Formula & Space group & System & Method & Volume per atom [A^3/atom] & expt. \\
\hline
ZrLi$_2$KCsS$_4$ & P2, #3 & - & r²SCAN+SOC & 28 & - \\
beta-Si$_3$N$_4$ & P6$_3$/m, #176 & -1.5% uniaxial strain along [11-20] & DFT-LDA & 10 & unstrained Si3N4 (P63/m): volume = 10.40 Å³/atom (295 K, diffraction) \\